DFT results

| formula | symmetry | experiment | functional | formation enthalpy [eV per atom] |
|---|---|---|---|---|
| Au3Pd | P63/mmc | Au3Pd (alloy, Fm-3m): formation enthalpy = -32 kJ/mol (298 K, direct reaction calorimetry) | r2SCAN+rVV10 | -0.08 |
| LiGaO2 | I-42d | - | DFT-PBEsol | -2.09 |
| Sc4HfTiCo6 | I4/mmm | - | SevenNet-0 (machine-learned potential) | -0.42 |
| K2MgGeO4 | I-4 | - | SevenNet-l3i5 (machine-learned potential) | -2.03 |
| NaBiSn2O6 | Imm2 | - | DFT-PBEsol | -1.59 |
| HfPtCu2 | P4/mmm | - | DFT-HSE06 | -0.35 |
| Tl3OI | Pm-3m | - | revTPSS | -0.40 |
| PbGe7 | P-4m2 | - | optB86b-vdW | 0.11 |
| Cu2InGaSe2S2 | Fmm2 | - | SevenNet-l3i5 (machine-learned potential) | -0.50 |
| Li6AsBi | P-6m2 | - | DFT-HSE06 | -0.69 |
| Y3CoNi2 | P4/mmm | - | BEEF-vdW | -0.34 |
| Sn2Pb3Si3 | R3m | - | DFT-PBEsol | 0.26 |